Simulation summary

crystal	symmetry	system	experiment	method	result
Rb2K2OCl2	I4/mmm	-	-	r2SCAN+rVV10	ΔHf -1.80 eV atom⁻¹
(010)-oriented orthorhombic TbMgNi surface	Cmcm	-	-	RPBE	RPBE-calculated carbon adsorption energy ΔE_C* 2.44 eV
tetragonal ErBi2O4I	P4/mmm	-	volume 18.07 Å³/atom (diffraction)	r2SCAN meta-GGA	atomic volume 18.3 A^3/atom
monoclinic Hf3C2O	C2/m	-	-	r2SCAN+rVV10	magnetic moment per atom 0.00 Bohr magnetons per atom
monoclinic Ni10SnGeO8(BO3)4	P21/m	-	-	r2SCAN+U	calculated bandgap energy 3.37 eV
rhombohedral CaIrF6	R-3	-	-	r2SCAN meta-GGA	ΔHf -2.64 eV atom⁻¹
orthorhombic Na2SnBi	Pbcm	element: Bi	-	r2SCAN, with a core hole	average Bi 4f7/2 binding energy (core-hole method) 156.73 eV; site-to-site spread in Bi 4f7/2 binding energy (max − min) 0.00 eV
tetragonal KRu2P2	I4/mmm	-	-	r2SCAN+rVV10	ρ_calc 5.12 g cm⁻³; cohesive energy (E_coh) 4.99 eV atom⁻¹; D(EF) 0.432 per eV per atom
rhombohedral ThHfZr2C4	R3m	-	-	r2SCAN meta-GGA	magnetic moment per atom 0.00 Bohr magnetons per atom
rhombohedral Ti2Mo2C3	R-3m	-	-	r2SCAN meta-GGA	atomic volume 11.1 A^3/atom
YCoC2	Amm2	-	-	r2SCAN meta-GGA	calculated bandgap energy 0.00 eV
cubic Ac4Ir6O19	I23	-	-	r2SCAN meta-GGA	atomic volume 13.4 A^3/atom